compound	symmetry	system	functional	result	experiment
tetragonal NaLuO₂	I4₁/amd	gap: HSE06, wavelength: 589, thickness: 500	an independent-particle absorption spectrum with spin-orbit coupling (PBE, with HSE06's shift)	SOC-corrected Abbe value 44.9	-
orthorhombic bismuth ferrite (BiFeO₃)	Pcca	-	r2SCAN+U	maximum magnetic moment on an individual atom 3.76 μB; magnetic polarization J 0.00 T; E(lowest non-FM order) − E(FM) -172 meV per magnetic atom	BiFeO3 (rhombohedral perovskite): saturation magnetisation 0.00616 T (weak ferromagnetism of antiferromagnet, polycrystalline film on glass); BiFeO3 (rhombohedrally distorted perovskite, R3c): ordered moment 4.11 μB (single crystal, for Fe)
orthorhombic Gd₂PtGe	Amm2	-	r²SCAN	atomic volume 23 Å³ per atom	-
tetragonal CdZnCl₄	I4̄	-	r2SCAN+rVV10	atomic volume 26 Å³ per atom	-
La3NbSb5	P-62m	no spin	r²SCAN	E_f -1.1 eV atom⁻¹	-
triclinic Ba₄Fe₅O₁₁	P1	-	r2SCAN+U	atomic volume 16 Å³ per atom	-
rhombohedral BaHf(BO₃)₂	R3̄	-	GGA-PBE	mass per unit volume 5.37 g cm⁻³; E_hull (compound itself excluded from the hull) 1 meV per atom; cohesive energy per atom 6.91 eV atom⁻¹	-
CsFeSe2	Immm	-	r2SCAN+rVV10	maximum magnetic moment on an individual atom 3.33 μB; magnetic polarization J 0.00 T; E(lowest non-FM order) − E(FM) -541 meV per magnetic atom	-